Crystal	Space group	Case	lab value	Method	Result
ordered Hf₀.₅Ti₀.₅O₂	Pmn2₁	-	Hf0.5Ti0.5O2 (Pbcn): density 7.21 g/cm³	PBEsol	unit-cell parameter a 3.882 Å; lattice parameter b 6.208 Å; c lattice constant 9.223 Å; D_calc 4.338 g/cm3; average nearest-neighbor distance ⟨dNN⟩ 1.883 Å
ordered Hf₀.₂₅Zr₀.₇₅O₂	P4̄m2	uniaxial [001] strain of -2.4%	-	PBE	unit-cell parameter a 3.618 Å; c lattice constant 10.26 Å; D_calc 7.171 g/cm3; average nearest-neighbor distance ⟨dNN⟩ 2.084 Å; shortest Hf–X distance (X in the first shell) 2.084 Å; longest Hf bond length in the first coordination shell 2.084 Å
intermetallic TlBi₂	P6/mmm	-	a = 5.68, c = 3.37 Å (hexagonal AlB2-type, powder XRD)	PBEsol	unit-cell parameter a 5.591 Å; c lattice constant 3.391 Å; D_calc 11.26 g/cm3; average nearest-neighbor distance ⟨dNN⟩ 3.282 Å
Ta2VC3	Immm	-2.4% biaxial strain in the (001) plane	-	r2SCAN	unit-cell parameter a 3.025 Å; lattice parameter b 4.282 Å; c lattice constant 9.443 Å; D_calc 12.19 g/cm3; average nearest-neighbor distance ⟨dNN⟩ 2.141 Å; shortest V–X distance (X in the first shell) 2.141 Å